Zn3Be2SSe4 in Imm2, orthorhombic by PET-OMat-S (machine-learned potential) → mean atomic volume 20.3 Å^3/atom
AgCu2Al intermetallic in Pmmn, orthorhombic by EAM (force field) → mean atomic volume 14.7 Å^3/atom
Co3PtNi3 intermetallic in P63/m, hexagonal by EAM (force field) → mean atomic volume 11.3 Å^3/atom
BaNiZnGe2 (barium nickel zinc germanide) in F222, orthorhombic by HSE06 → mean atomic volume 20.3 Å^3/atom
Pd8Sn3Pb intermetallic in Pm, monoclinic by PBEsol → mean atomic volume 16.7 Å^3/atom
Ca2AgN (calcium silver nitride) in Cmcm, orthorhombic by PBEsol → mean atomic volume 19.6 Å^3/atom
Al4BN4P in Cm, monoclinic by PBEsol → mean atomic volume 10.7 Å^3/atom
L21 InCo2Fe by PBEsol → mean atomic volume 12.7 Å^3/atom; vs experiment: volume 11.67 Å³/atom (diffraction)
Mg3Ge2 (magnesium germanide) in P43212, tetragonal by r2SCAN → mean atomic volume 19.6 Å^3/atom
manganese mononitride in I4/m, tetragonal by PBEsol → mean atomic volume 10.3 Å^3/atom
Pd2Au3Sn2 intermetallic in C2/m, monoclinic by r2SCAN → mean atomic volume 18.3 Å^3/atom
Ti6In2Se (titanium indium selenide) in Fm-3m, cubic by HSE06 → mean atomic volume 18.7 Å^3/atom
Ti2Pt2In intermetallic in P4/mbm, tetragonal by PET-MAD-S 1.6 (machine-learned potential) → mean atomic volume 17.2 Å^3/atom
Co7Ni in Immm by EAM (force field) → mean atomic volume 11.1 Å^3/atom
Ti7WO16 (titanium tungsten oxide) in P1, triclinic by PBEsol (remark: doubtful) → mean atomic volume 9.7 Å^3/atom
SnZnCu2S2Te2 in Fmm2, orthorhombic by PET-MAD-S 1.6 (machine-learned potential) → mean atomic volume 24.0 Å^3/atom
HfTaCrN3 in C2/m by r2SCAN (remark: doubtful) → mean atomic volume 10.6 Å^3/atom
CaNi2Cu4 intermetallic in I4/mmm, tetragonal by r2SCAN+rVV10 → mean atomic volume 13.1 Å^3/atom
NbRh3In2 intermetallic in P4/mmm, tetragonal by HSE12s → mean atomic volume 15.9 Å^3/atom
Ta8Pd intermetallic in I4/mmm, tetragonal by PBEsol → mean atomic volume 17.3 Å^3/atom
Rb5Au3O2 (rubidium gold oxide) in Pbam, orthorhombic by HSE06 → mean atomic volume 31.0 Å^3/atom; vs experiment: volume 29.92 Å³/atom (diffraction)
YCu2O4 (yttrium copper oxide) in I41/a, tetragonal by SevenNet-l3i5 (machine-learned potential) → mean atomic volume 11.2 Å^3/atom
CdSn3Se4 (cadmium tin selenide) in P4/mmm, tetragonal by r2SCAN → mean atomic volume 26.2 Å^3/atom
Na3BiO4 (sodium bismuth oxide) in P2/c, monoclinic by PBEsol → mean atomic volume 13.1 Å^3/atom; vs experiment: volume 13.08 Å³/atom (diffraction)